Calculated properties

At the r2SCAN+rVV10 level, CaGe3Te4 in R3m shows a density of 5.45 g cm⁻³ and an E_coh per atom of 3.53 eV per atom. According to r2SCAN+rVV10, KWO3(OH)·H2O in P21 has a magnetization M of 0.00 Bohr magnetons per atom. According to r2SCAN, InGaO3 in Pna21 has a conduction-band effective mass of 0.23 mₑ. At the HSE06 level, RbTaO3 in Pm-3m shows a calculated minimum direct band gap of 3.93 eV. According to r2SCAN+rVV10, Ba₂ZrSe₄ in P4₂/ncm has a lowest optical phonon frequency of 25 cm⁻¹ and a highest Γ-point phonon frequency including LO–TO splitting of 288 cm⁻¹. At the r2SCAN level, TlIr₂O₄ in P2/m shows a Q_LSP (−ε′/ε″) at 633 nm of 0.00, a reflectance at 633 nm of 16 % and a luminous transmittance in daylight (10 nm film) of 76 %. At the r2SCAN+rVV10 level, LiTi₂TaS₆ in P-3m1 shows a width of the transparency window above the lowest plasmon of 0.00 eV, a width of the hyperbolic energy window of 0.36 eV, a chroma √(a*² + b*²) of 12, a perceptual lightness L* of 65, a colour coordinate a* of 1 and a CIELAB yellow-blue coordinate b* of 12. At the HSE06 level, Sr₂Mn₂OSe₂F₂ in I4/mmm shows a calculated electronic band gap of 2.74 eV. At the r2SCAN+rVV10 level, barium monosilicide in Cmcm shows a magnetization M of 0.00 Bohr magnetons per atom. According to HSE06, K₂NaZn₃P₃ in P-6m2 has a calculated minimum direct band gap of 1.55 eV. According to PBEsol, SnTaS₂ in P-6m2 has an ωln of 11.7 meV, a λL (clean limit) of 53 nm, a coherence length ξ of the defect-free superconductor of 3668 nm and a λ⟨ω²⟩ of 129 meV². At the r2SCAN, from the Fermi surface level, ScPtGe in Pnma shows a mean plasma frequency of 3.97 eV. At the r2SCAN level, Ti₄Re₃Al in Im-3m shows a magnetization M of 0.00 Bohr magnetons per atom. At the HSE06 level, lithium cyanamide in I4/mmm shows a calculated electronic band gap of 4.35 eV. According to the RPA on formation and cohesion (on r2SCAN's orbitals), rock-salt scandium monosulfide in Fm-3m has a RPA formation energy of -2.05 eV per atom and an atomisation energy per atom within the random phase approximation (RPA) of 5.38 eV per atom. As measured, it has a formation enthalpy of -413 kJ/mol (powder, 298 K, mass-loss Knudsen effusion). According to PBEsol, NaGa₂Al₂ in I4/mmm has a square-wire resistivity ρ (w = 8 nm, T = 300 K) of 21.8 micro-ohm cm.